PBE+D3(BJ) predicts that KTlO2 [R-3m] has a mean atomic volume of 16 Å3/atom.
MACE-MPA-0 (machine-learned potential) gives Tl2ZnTiS4 [No. 12] a mean atomic volume of 23 Å3/atom.
PBE+D3 gives Cs2SnI6 [Fm-3m] (+1% biaxial strain in the (110) plane) a mean atomic volume of 48 Å3/atom. Experiment gives unstrained Cs2SnI6 (Fm-3m) a volume of 43.67 Å³/atom (293 K, diffraction).
PBE predicts that RuNiAl2 [P4/mmm] (-3% biaxial strain in the (001) plane) has a mean atomic volume of 12 Å3/atom.
PBEsol predicts that MnZnTe2 [No. 164] (remark: not the ground state) has a mean atomic volume of 23 Å3/atom.
PBE predicts that β1-Cu3Al [No. 225] has a mean atomic volume of 13 Å3/atom.
MACE-MPA-0 (machine-learned potential) gives Fe2Co2PtNi [No. 38] (biaxially strained by -1% in the (001) plane) a mean atomic volume of 12 Å3/atom.
PET-OMat-S (machine-learned potential) gives LaYNb2O8 [P2] (+0.75% biaxial strain in the (100) plane) a mean atomic volume of 14 Å3/atom.
PBE predicts that K2PbPBr [No. 65] has a mean atomic volume of 37 Å3/atom.
MACE-MPA-0 (machine-learned potential) gives V3CrO8 [Cmmm] (+0.5% biaxial strain in the (001) plane) a mean atomic volume of 10 Å3/atom.
CHGNet 0.3.0 (machine-learned potential) gives MnNi2O3 [No. 164] a mean atomic volume of 10 Å3/atom.
SevenNet-0 (machine-learned potential) gives TaSbO5 [No. 107] a mean atomic volume of 19 Å3/atom.
PBE predicts that Co4GeSi3 [R3] (-0.75% biaxial strain in the (0001) plane) has a mean atomic volume of 11 Å3/atom.
PBEsol predicts that TiTaC2 [No. 10] has a mean atomic volume of 10 Å3/atom.
PBE+D3(BJ) gives wurtzite GaN [P63mc] (-1.5% uniaxial strain along [0001]) a mean atomic volume of 11 Å3/atom. In the lab, unstrained GaN (P63mc) shows a volume of 11.52 Å³/atom (diffraction).
PBEsol predicts that gallium(III) arsenide has a mean atomic volume of 23 Å3/atom. When GaAs (F-43m) is measured, the volume is 22.59 Å³/atom (diffraction).
PET-MAD-S 1.6 (machine-learned potential) predicts that Ti2RuFeO6 [No. 146] has a mean atomic volume of 10 Å3/atom.
rVV10 predicts that manganese bismuth [No. 194] (biaxially strained by +2.4% in the (0001) plane) has a mean atomic volume of 24 Å3/atom. When unstrained MnBi (P63/mmc) is measured, the volume is 24.50 Å³/atom (diffraction).
PBEsol+D3 predicts that In4AlP4As [Cm] has a mean atomic volume of 25 Å3/atom.
PBEsol predicts that Fe3PtNi4 [No. 123] has a mean atomic volume of 11 Å3/atom.
PBEsol predicts that Fe5CoNi4 [No. 10] (biaxially strained by +1% in the (001) plane) has a mean atomic volume of 11 Å3/atom.
PBE predicts that MnCoNi2 [Pmmm] (+0.75% uniaxial strain along [010]) has a mean atomic volume of 11 Å3/atom.
revPBE gives PbSnSbBi [R3m] a mean atomic volume of 36 Å3/atom.
LDA gives GaAlN2 [R3m] a mean atomic volume of 11 Å3/atom.